CoIn4Ni3 (Im-3m, no. 229) by MACE-MPA-0 (machine-learned potential) → GH 42.00 GPa, E_VRH 112.9 GPa, elastic stiffness coefficient c11 149.8 GPa, elastic stiffness coefficient c12 106.0 GPa, elastic stiffness coefficient c44 64.77 GPa, Poisson's ratio (Voigt–Reuss–Hill average) 0.344
CsLaSSe (R3m, no. 160) by PET-OMat-S (machine-learned potential) → compression modulus 33 GPa
CuInLaPd (R3m, no. 160) by r2SCAN → product of resistivity and electron mean free path in the ab plane 9.902 10⁻¹⁶ Ω m², ρλ product along [001] 21.19 10⁻¹⁶ Ω m²
Ag3Pt5 (R-3m, no. 166) by PBEsol → average DOS within approximately ±0.2 eV of the Fermi level 0.711 states/eV per atom, GH 74.04 GPa, E_VRH 199.7 GPa, elastic stiffness coefficient c11 366.9 GPa, elastic stiffness coefficient c12 166.9 GPa, elastic stiffness coefficient c13 146.9 GPa
GaInS3 (P21/m, no. 11) by rVV10 → hole effective mass (harmonic mean over directions) 0.848 m_e, GH 16.72 GPa, E_VRH 41.97 GPa, Poisson's ratio (Voigt–Reuss–Hill average) 0.255
AuSnSrZn2 (I4mm, no. 107) by HSE06 (remark: doubtful: it includes the strain energy of another functional's geometry) → ΔEf -0.5 eV per atom
Mg2Ti3 (R-3m, no. 166) by PET-OMat-S (machine-learned potential) → cell volume per atom 19 A^3/atom
MoIr (P4/mmm) by PBEsol → lowest zone-center optical phonon frequency (negative if imaginary) 142.8 cm⁻¹
Sb2ScAlO6 (R3m) by PBEsol → GH 41.36 GPa, E_VRH 108.9 GPa, elastic stiffness coefficient c11 207.7 GPa, elastic stiffness coefficient c12 96.48 GPa, elastic stiffness coefficient c13 38.80 GPa, elastic stiffness coefficient c33 153.2 GPa
Bi4La3Y (Cmmm, no. 65), +6.75% shear strain between [100] and [001] by PBEsol (remark: without LO-TO splitting) → highest-frequency Γ mode without LO–TO splitting 162 cm⁻¹
Ir4Ni (R-3m), -3% biaxial strain in the (0001) plane by PET-OMat-S (machine-learned potential) → elastic strain energy 58.52 meV atom⁻¹, mean in-plane stress (negative in compression) -24.21 GPa
Ta3Ti5 (P4/mmm) by AM05 (remark: doubtful: it relaxed to a cell whose proportions differ from the given one's by over 8%) → average DOS within approximately ±0.2 eV of the Fermi level 1.953 states/eV per atom
AsAu2Cs3PRb (Pm, no. 6) by r2SCAN → lowest zone-center optical phonon frequency (negative if imaginary) 32.51 cm⁻¹
In3AlSb2Te6 (C2/m) by PBEsol → mean nearest-neighbour (NN) distance of antimony for a coordination number of 6 3.076 Å, mean nearest-neighbour (NN) distance of aluminum for a coordination number of 6 2.883 Å
HfSc2Zn (P4/mmm, no. 123) by PET-MAD-S 1.6 (machine-learned potential) → GH 38.94 GPa, E_VRH 98.39 GPa, elastic stiffness coefficient c11 119.6 GPa, elastic stiffness coefficient c12 36.85 GPa, elastic stiffness coefficient c13 52.50 GPa, elastic stiffness coefficient c33 101.1 GPa
CSi5 (P-6m2, no. 187), -2% uniaxial strain along [1-100] by PBEsol → average DOS within approximately ±0.4 eV of the Fermi level 0.161 states/eV per atom, elastic strain energy 2.617 meV atom⁻¹, tension-positive uniaxial stress -2.662 GPa
C2InO6Rb (R-3, no. 148) by r2SCAN → εs 7
ClF2Na3 (P-3m1, no. 164) by PBEsol → lowest zone-center optical phonon frequency (negative if imaginary) 105.4 cm⁻¹, average high-frequency dielectric constant 2.199, isotropically averaged refractive index n(λ → ∞) 1.483, Δn (ne − no) -0.025
Heusler GaNbRu2 (Fm-3m, no. 225) by PBEsol (remark: doubtful) → resistivity ρ at 300 K 26 μΩ·cm
Cu4P3Rb (R-3m, no. 166) by PBEsol (remark: without LO-TO splitting) → highest-frequency Γ mode without LO–TO splitting 340 cm⁻¹
AlMoNi2 (P4/mmm, no. 123) by LDA → lowest zone-center optical phonon frequency (negative if imaginary) 170.2 cm⁻¹
Ga2Ti (Cmmm, no. 65) by AM05 (remark: doubtful: the cells may differ in a second way, such as a distortion that only some of them made, so their differences needn't come from the stated change) → average DOS within approximately ±0.4 eV of the Fermi level 0.684 states/eV per atom
GeO6Sr2Ti (Fm-3m, no. 225) by PBEsol → compression modulus 187 GPa
mohite (Cu2S3Sn), at 9 GPa by PBEsol → a 6.402 Å, unit-cell parameter b 11.07 Å, cell length c 6.406 Å, D_calc 5.314 g/cm^3, mean NN distance 2.223 Å, d_min(Sn–first shell) 2.363 Å; vs observed: Cu2S3Sn (Cc): a = 6.65, b = 11.53, c = 6.66 Å (powder, on the paper's own axes); Cu2S3Sn (monoclinic, Cc) at ambient pressure: density = 4.708 g/cm³ (single crystal, X-ray density)